DFT results

At the PET-MAD-S 1.6 (machine-learned potential) level, triclinic CaGe<sub>2</sub>O<sub>5</sub> (+2% (010) biaxial strain) shows a volume of 11.7 Å³ per atom. When unstrained CaGe2O5 (P-1) is measured, the volume is 11.35 Å³/atom (diffraction).
According to PET-MAD-S 1.6 (machine-learned potential), NaF<sub>5</sub> (I4<sub>1</sub>/amd) has a volume of 13.5 Å³ per atom.
At the SevenNet-l3i5 (machine-learned potential) level, Mg<sub>2</sub>Zr<sub>2</sub>PdAuIn<sub>2</sub> (P-4m2) shows a volume of 20.2 Å³ per atom.
At the GGA-PBEsol level, Ca<sub>2</sub>PtRhSi<sub>2</sub> (P2<sub>1</sub>/m) (+0.75% (001) biaxial strain) shows a volume of 19.5 Å³ per atom.
At the rev-vdW-DF2 level, Sn<sub>3</sub>S<sub>2</sub>Te<sub>4</sub> (P3m1) (+3% [11-20] uniaxial strain) shows a volume of 28.5 Å³ per atom.
According to SevenNet-l3i5 (machine-learned potential), Ba<sub>2</sub>CuNi<sub>3</sub>P<sub>8</sub> (P-4m2) has a volume of 18.3 Å³ per atom.
At the SOGGA level, CeCoNiAs<sub>2</sub> (P4/nmm) shows a volume of 15.4 Å³ per atom.
According to r2SCAN+D3(BJ), rhombohedral perovskite KNbO<sub>3</sub> has a volume of 12.9 Å³ per atom. Experiment gives KNbO3 (P4mm) a volume of 12.98 Å³/atom (diffraction).